Computed values

When Cu2ZnSiS4 (Pmn21) is measured, the volume is 18.26 Å³/atom (296 K, diffraction).
Task: estimate the PET-OMat-S (machine-learned potential) result for orthorhombic copper zinc silicon sulfide.
Answer: volume 18.3 A^3/atom

Task: estimate the revTPSS result for MnFe (#221).
Answer: magnetic moment per atom 1.56 μB/atom

In experiments on AgF (Fm-3m), the volume is 14.89 Å³/atom (diffraction).
Task: estimate the PBE+D3 result for rock-salt AgF (Fm-3m).
Answer: volume 15.7 A^3/atom

Q: What does DFT (PBE) give for Al4P2AsSb (P-42m) (-3.6% uniaxial strain along [110], other dimensions held)?
A: The strain energy is 13.17 meV per atom and the applied uniaxial stress (σ > 0 for tension) is -5.020 GPa.

Q: What does DFT (PBEsol) give for a sheet of GaTe (-2.4% biaxial strain in its plane)?
A: The strain energy is 10.80 meV per atom and the mean normal membrane stress (tension positive) is -2.047 N/m.

Q: What does MACE-MPA-0 (machine-learned potential) give for Ga₃PAs₂ (#8) (-1% [010] uniaxial strain) (remark: without LO-TO splitting)?
A: The highest Γ-point phonon frequency is 338 cm-1.

Q: What does DFT (PBE) give for Zn₂SSe (#156) (-1% equibiaxial strain in (0001))?
A: The volume is 21.5 A^3/atom.

Task: estimate the r2SCAN meta-GGA result for Ge4S2SeTe (Pm) (-2% uniaxial strain along [100]).
Answer: computed lowest direct band-gap energy E_dir 0.768 eV

Task: estimate the DFT (PBE) result for Ta₃WC₂N₂ (#8) (-2.4% equibiaxial strain in (100)).
Answer: longest C bond length in the first coordination shell 2.241 Å and lattice strain perpendicular to the (100) planes 0.844 %

Task: estimate the GFN1-xTB (tight binding) result for ZrSi₅N₈ (#6).
Answer: computed lowest direct band-gap energy E_dir 1.600 eV

Task: estimate the DFT-LDA result for a two-dimensional (2D) nanosheet of iodine.
Answer: average nearest-neighbor distance 3.156 Å, z_max − z_min of the atomic positions 4.224 Å, cell parameter a 4.155 Å, b-axis length 4.752 Å and mean distance d_avg of the 3 nearest atoms from the I site 3.156 Å

Task: estimate the r2SCAN+rVV10 result for Hf₃ZrO₈ (#2).
Answer: E − E(I4̄2m ordering) -0.148 meV per atom

Q: What does r2SCAN+rVV10 give for tungsten hexachloride (#229) (+1% (001) biaxial strain, out-of-plane dimension fixed)?
A: The strain energy is 0.041 meV per atom and the mean in-plane stress (negative in compression) is 0.218 GPa.

Q: What does optB88-vdW give for WVC2 (Pmm2) (+3% biaxial strain in the (001) plane)?
A: The computed E_gap is 0.00 eV.

Q: What does DFT (PBEsol) give for MnGeO3 (R-3) (on the lattice of MnSnO3)?
A: The electron effective mass m* is 0.22 m_e.

Q: What does DFT (PBEsol) give for Nb₄AlTe₈ (#216) (remark: doubtful)?
A: The density of states N(E) averaged over approximately E_F ± 0.4 eV is 0.539 states/eV per atom.

Task: estimate the PET-OMat-S+D3(BJ) (machine-learned potential) result for Sc3Al2N5 (R-3m).
Answer: volume 10.0 A^3/atom

Q: What does DFT (PBE) give for FeMn₂CSn (#123) (+1.5% [100] uniaxial strain)?
A: The lattice constant c is 3.886 Å, the ρ_calc is 8.328 g cm⁻³, the average nearest-neighbor distance is 2.103 Å, the minimum first-shell distance around Sn is 2.741 Å, the longest Sn bond length in the first coordination shell is 2.765 Å and the ⟨ε_⊥⟩ is -0.246 %.

Q: What does MACE-MPA-0 (machine-learned potential) give for RbVCl₃ (#194) (+2.25% equibiaxial strain in (0001))?
A: The lowest optical phonon frequency at Γ (imaginary shown as negative) is 21.73 cm-1.

Task: estimate the DFT (PBE) result for Ni₂PF (#166).
Answer: density of states N(E) averaged over approximately E_F ± 0.2 eV 0.369 states/eV per atom and average band velocity magnitude at E_F 2.446 10⁵ m/s

Task: estimate the DFT (PBE) result for SnGeO₄ (#30).
Answer: electron effective mass m* 0.16 m_e

Task: estimate the r2SCAN meta-GGA result for MgZnO₂ (#8) (+1% equibiaxial strain in (100)).
Answer: harmonic mean of the directional hole effective masses 1.242 m_e, strain energy 1.489 meV per atom and mean in-plane stress (negative in compression) 1.969 GPa

Q: What does GFN1-xTB (tight binding) give for Mo₃SnS₈ (#25) (remark: doubtful: it relaxed to a cell whose proportions differ from the given one's by over 8%)?
A: The lowest optical phonon frequency at Γ (imaginary shown as negative) is 20.24 cm-1.

Q: What does PBE+D3(BJ) give for AgIn2Sn2 (I4mm) (-1.5% biaxial strain in the (001) plane)?
A: The density of states N(E) averaged over approximately E_F ± 0.2 eV is 0.459 states/eV per atom, the strain energy is 1.701 meV per atom and the mean in-plane stress (negative in compression) is -0.510 GPa.

In the lab, GaP (F-43m) shows a volume of 20.24 Å³/atom (diffraction).
Task: estimate the SCAN result for zinc-blende gallium phosphide.
Answer: volume 20.5 A^3/atom

Task: estimate the PBE+D3(BJ) result for AgGaSSe (Pm) (-2.25% biaxial strain in the (010) plane).
Answer: volume 18.5 A^3/atom

Task: estimate the PET-MAD-S 1.6 (machine-learned potential) result for B2 CoGa (-4.5% (001) biaxial strain, out-of-plane dimension fixed) (remark: without LO-TO splitting).
Answer: highest Γ-point phonon frequency 306 cm-1

Q: What does PW91 give for RbBiO₃ (#221) (remark: doubtful)?
A: The density of states N(E) averaged over approximately E_F ± 0.2 eV is 0.500 states/eV per atom.

Task: estimate the DFT (PBEsol) result for hexagonal WC (P-6m2) (-3% biaxial strain in the (0001) plane).
Answer: lattice strain perpendicular to the (0001) planes 1.229 %

Q: What does DFT (PBE) give for Sr₂HfRuO₆ (#87) (+2.4% [110] uniaxial strain)?
A: The density of states N(E) averaged over approximately E_F ± 0.2 eV is 0.285 states/eV per atom, the near-E_F spin polarization is -98.19 %, the largest local magnetic moment (spin contribution) is 1.403 μB, the strain energy is 5.975 meV per atom and the applied uniaxial stress (σ > 0 for tension) is 6.118 GPa.

Task: estimate the AM05 result for Ti₄Co₇Al₆ (#229) (remark: doubtful: it includes the strain energy of another functional's geometry).
Answer: formation energy from the elements -0.36 eV/atom

As measured, InSb (F-43m) has a volume of 33.85 Å³/atom (diffraction).
Task: estimate the r2SCAN+D3(BJ) result for indium antimonide-I.
Answer: volume 34.7 A^3/atom